Computed values

PbSiGe2 (P3m1), biaxially strained by -1% in the (11-20) plane / MACE-MPA-0 (machine-learned potential) / V/N 26.3 Å3/atom
body-centered tetragonal ZnO, biaxially strained by +1% in the (001) plane / PW91 / V/N 12.8 Å3/atom [measured: unstrained ZnO (P63mc): volume = 11.90 Å³/atom (298 K, diffraction)]
Mo4Se3Te5 (P3m1) / rev-vdW-DF2 / V/N 23.4 Å3/atom
WMoS2Se2 (P3m1), +4.5% biaxial strain in the (0001) plane / PBE+D3(BJ) / V/N 19.9 Å3/atom
cubic perovskite PbTiO3, Pmmm initial structure / AM05 / V/N 12.1 Å3/atom [measured: PbTiO3 (P4mm): volume = 12.66 Å³/atom (90 K, diffraction)]
PtAgCuAl (Pmmm), under 9 GPa pressure / EAM (force field) (remark: doubtful: it relaxed to a cell whose proportions differ from the given one's by over 8%) / V/N 13.8 Å3/atom
Pt3HgO6 (Cmmm) / MACE-MPA-0 (machine-learned potential) / V/N 12.4 Å3/atom
CsGd2Ag3Te5 (Cmcm) / PBE+U / V/N 32.4 Å3/atom [measured: volume = 31.20 Å³/atom (293 K, diffraction)]